Calculated properties

Crystal & Space group & System & Functional & Remark & Result & measured \\
\hline
ordered Sr$_{0.5}$Ba$_{0.5}$ZrO$_3$ & Pmm2 & - & MACE-MPA-0 (machine-learned potential) & - & bulk modulus 143 GPa & - \\
ordered Sn$_{0.1}$Si$_{0.4}$Ge$_{0.5}$ & R3m & - & GFN1-xTB (tight binding) & - & volume per atom 24.0 Å³ per atom & - \\
ordered Ga$_{1.5}$Al$_{0.5}$O$_3$ & Cm & uniaxial strain ε = +3% along [001] & PBE & doubtful & direction-averaged hole mass m$_h$ (harmonic mean) 3.763 m_e & - \\
SrZrO3 & Pnma & +1.5% uniaxial strain along [010] & PBEsol & - & strain-induced change in total energy 2.141 meV atom⁻¹; axial stress under uniaxial loading (tensile positive) 3.391 GPa & - \\
C5 Ge1 Si5 Sn1 & R3 & (0001) biaxial strain, ε$_∥$ = +2%, ε$_⊥$ = 0 & HSE06@PBE & - & calculated E$_g$ 2.21 eV & - \\
GeSi2O6 & C2 & -2% biaxial strain in the (001) plane & rigid-ion Morse (force field) & - & strain-induced change in total energy 2.627 meV atom⁻¹; average in-plane normal stress (+ tensile, − compressive) -1.590 GPa & - \\
ordered In$_{0.5}$Ga$_{0.5}$Se & R3m & under an applied pressure of 6 GPa & rVV10 & - & lowest optical-branch frequency at the BZ center (negative for an imaginary mode) 49.30 1/cm & - \\
HfTe2 & P-3m1 & - & PBE+D3(BJ) & - & lowest optical-branch frequency at the BZ center (negative for an imaginary mode) 102.7 1/cm & - \\
Co1 Ni1 Ru1 & P3m1 & - & PBEsol & - & net magnetization 0.72 Bohr magnetons per atom & - \\
AuCl & - & sheet & PBE & - & calculated E$_g$ 2.24 eV & - \\
AsAlNSb & P3m1 & - & PBEsol & - & density of electronic states g(E) within roughly 0.2 eV on either side of the Fermi level 0.286 states/eV per atom & - \\
ordered Ba$_{0.5}$Sr$_{0.5}$HfO$_3$ & Imm2 & +2.25% [100]/[010] shear strain & PBEsol & - & strain-induced change in total energy 1.930 meV atom⁻¹; shear stress σ$_s$ 1.940 GPa & - \\
LiAlO2 & R-3m & - & SevenNet-0 (machine-learned potential) & - & volume per atom 10.0 Å³ per atom & LiAlO2 (P41212): volume = 10.43 Å³/atom (345 K, diffraction) \\
Au1 In1 & Fm$\bar{3}$m & - & r2SCAN & - & volume per atom 23.0 Å³ per atom & - \\
Cd2 Mg1 O6 Zn3 & C222 & (010)-plane biaxial strain: +1% & PBEsol+D3 & - & direction-averaged hole mass m$_h$ (harmonic mean) 0.372 m_e & - \\
Br1 I1 Nb1 O1 & - & 2D sheet & HSE06 & - & calculated E$_g$ 1.96 eV & - \\
NiAs-type PtSb & - & - & AM05 & - & density of electronic states g(E) within roughly 0.2 eV on either side of the Fermi level 0.478 states/eV per atom; avg. Fermi velocity v$_F$ 7.453 10⁵ m/s & - \\
ferroelectric lithium niobate & - & (0001)-plane biaxial strain: -1.5% & LDA & - & strain-induced change in total energy 3.928 meV atom⁻¹; average in-plane normal stress (+ tensile, − compressive) -3.769 GPa & - \\
perovskite-type rubidium niobate & Amm2 & (001)-plane biaxial strain: -1.5% & PBEsol & - & static dielectric constant 35.9 & unstrained RbNbO3 (Amm2): static permittivity = 76 (powder, 200 K, dielectric measurement) \\
γ-triphosphorus pentanitride & - & - & LDA & - & lattice parameter along the a axis 2.610 Å; unit-cell edge length b 12.80 Å; c lattice constant 4.357 Å; mass per unit volume 3.717 g/cm3; avg. NN distance r$_{NN}$ 1.659 Å & a = 2.617 Å (powder, synchrotron XRD, on the paper's own axes), density = 3.65 g/cm³ (γ) \\
ordered In$_2$S$_{1.5}$Se$_{1.5}$ & P2/m & (001)-plane biaxial strain: +3% & SevenNet-0+D3(BJ) (machine-learned potential) & - & strain-induced change in total energy 12.87 meV atom⁻¹; average in-plane normal stress (+ tensile, − compressive) 2.777 GPa & - \\
titanium orthosilicate & Cmmm & (001)-plane biaxial strain: -0.5% & LDA & - & calculated E$_g$ 1.00 eV & - \\
O7 Sc3 Ta1 & C222$_1$ & (010)-plane biaxial strain: +0.8% & MACE-MPA-0+D3(BJ) (machine-learned potential) & - & strain-induced change in total energy 1.634 meV atom⁻¹; average in-plane normal stress (+ tensile, − compressive) 2.756 GPa & - \\
F8 Mn1 Ni3 & P2/m & (001)-plane biaxial strain: -2.4% & HSE06 & - & maximum local spin moment 4.607 μ_B & - \\
vacancy-ordered double perovskite cesium tellurium chloride & - & (001) biaxial strain, ε$_∥$ = +2%, ε$_⊥$ = 0 & PBEsol & - & static dielectric constant 7.9 & - \\
Cu2 Sc1 Zr1 & Pm & - & PBE & - & volume per atom 17.8 Å³ per atom & - \\
Al1 In1 O3 & R3 & - & GLLB-SC & - & calculated E$_g$ 4.72 eV & - \\
gallium & - & 2D sheet & SevenNet-l3i5 (machine-learned potential) & doubtful & largest normal-mode wavenumber at the simulation cell's Brillouin-zone center 143.8 1/cm & - \\
ordered Ge$_{0.75}$Sn$_{0.25}$ & Fm$\bar{3}$m & - & PBE & - & density of electronic states g(E) within roughly 0.2 eV on either side of the Fermi level 0.528 states/eV per atom; avg. Fermi velocity v$_F$ 12.10 10⁵ m/s & - \\
Y2Sc3Ga2N7 & Imm2 & - & PBE & - & direction-averaged hole mass m$_h$ (harmonic mean) 0.427 m_e & - \\
Au2 Cu1 Pd3 Sn2 & Pmm2 & - & r2SCAN & - & density of electronic states g(E) within roughly 0.2 eV on either side of the Fermi level 0.346 states/eV per atom & - \\
chalcopyrite CuBS$_2$ & - & - & HSE06 & - & calculated minimum direct band gap 2.763 eV & optical gap = 3.61 eV (at an unstated temperature, by diffuse reflectance, on a powder) \\